First-principles data

[DFT (r2SCAN)] CdZrN2 (R-3m): electron band mass = 0.82 m_0
[MACE-MPA-0 (machine-learned potential)] CoSnSi (F-43m): aggregate compressional wave velocity V_P = 5.164 km s⁻¹, S-wave velocity of the polycrystalline material = 2.351 km s⁻¹, θ_D^el = 312.1 K
[PET-OMAD-S (machine-learned potential)] Ag1 Hf2 Mo1 (Fm-3m): heat of formation = -0.05 eV atom⁻¹
[DFT (r2SCAN)] C1 Hf4 Mg2 N1 (P-3m1), lattice parameters set to Mg2Ti4CN values: phonon-induced electrical resistivity parallel to the basal plane at 300 K = 18.99 uOhm cm, phonon contribution to the c-axis resistivity at 300 K = 37.70 uOhm cm, e-ph coupling constant = 0.296, mean free path of electrons at 300 K = 6.989 nm
[DFT (PBEsol)] beta-gallium sesquioxide (C2/m), under biaxial strain of -3% in the (001) plane: lowest zone-center optical phonon frequency (negative if imaginary) = 104.9 1/cm, isotropic average of the lattice thermal conductivity tensor at 300 K = 19.19 W m⁻¹ K⁻¹, isotropic average of the lattice thermal conductivity tensor at 300 K in the absence of isotopic disorder = 19.43 W m⁻¹ K⁻¹ [measured: unstrained Ga2O3 (β, C2/m): thermal conductivity 21 W/(m K)]
[DFT (PBEsol)] Ca1 Zn1 (Cmcm): lowest zone-center optical phonon frequency (negative if imaginary) = 108.9 1/cm
[HSE12s] Ca2 Cu3 (Immm): electronic DOS in a window of about ±0.2 eV centered on the Fermi energy = 0.401 states/eV per atom
[r²SCAN+SOC] Al1 Cu1 Ti2 (Amm2): electronic DOS in a window of about ±0.2 eV centered on the Fermi energy = 1.088 states/eV per atom, ⟨v_F⟩ = 2.202 10⁵ m/s
[M05-2X] Ag1 In5 S8 (P-42m): calculated band gap E_g = 4.02 eV [measured: Ag1 In5 S8 (Fd-3m): band gap 1.8 eV (Pt-loaded photocatalyst)]
[optB88-vdW] N (elemental nitrogen) (C2221) (remark: without LO-TO splitting): highest optical phonon frequency at Γ = 2428 1/cm [measured: N2 (Pa-3): highest zone-centre phonon 2328 cm⁻¹ (Raman)]
[DFT (r2SCAN)] Ga4 In1 P4 Sb1 (R3m), lattice parameters set to InGa4As4Sb values: average distance from each atom to its closest neighbor = 2.489 angstrom, average distance from the P site to its 4 nearest neighbors = 2.492 angstrom
[PET-OMat-S (machine-learned potential)] C3 Nb1 Ta1 Ti1 (P-3m1): volume = 11.0 Å3/atom
[hybrid DFT (HSE06)] Ga1 P1 S2 Y4 (P2/m): volume = 22.7 Å3/atom
[HSE12s] Ge1 Mn1 Zn1 (I4/mmm): electronic DOS in a window of about ±0.4 eV centered on the Fermi energy = 0.267 states/eV per atom, spin polarization near the Fermi level = 4.97 %, maximum local spin moment = 4.333 Bohr magnetons
[hybrid DFT (HSE06)] BAl2N3 (Cmc21): calculated band gap E_g = 6.09 eV
[SevenNet-l3i5 (machine-learned potential)] CaMgO2 (calcium magnesium dioxide) (P4/nmm): volume = 13.2 Å3/atom
[DFT (PBEsol)] Al4 Rh2 Ru1 (Cmmm): θ_D^el = 477.4 K
[rev-vdW-DF2] BeTe (beryllium telluride) (P-3m1): calculated band gap E_g = 1.90 eV [measured: BeTe (F-43m): band gap 2.8 eV]
[CHGNet 0.3.0 (machine-learned potential)] VP (I41md): lowest zone-center optical phonon frequency (negative if imaginary) = 148.7 1/cm
[DFT (r2SCAN)] La6 Mo1 O12 (R-3), at 6 gigapascals: lowest zone-center optical phonon frequency (negative if imaginary) = 88.77 1/cm, direction-averaged optical dielectric constant = 4.651, orientationally averaged refractive index in the long-wavelength limit = 2.156, signed birefringence (n_ε − n_ω) = -0.072
[optB88-vdW] SnSeS4 (P2/m): lowest zone-center optical phonon frequency (negative if imaginary) = 71.68 1/cm
[r²SCAN+D3(BJ)-ATM] Pd2 Ti1 Zn1 (P4/mmm): electronic DOS in a window of about ±0.2 eV centered on the Fermi energy = 0.820 states/eV per atom, ⟨v_F⟩ = 2.968 10⁵ m/s
[DFT (r2SCAN)] NaBiF6 (R-3): theoretical density = 4.718 g cm⁻³, average distance from each atom to its closest neighbor = 2.044 angstrom
[r²SCAN+D4] h-magnesium monoxide, at 8 gigapascals: volume = 10.3 Å3/atom [measured: MgO (Fm-3m) at ambient pressure: volume 9.34 Å³/atom (diffraction)]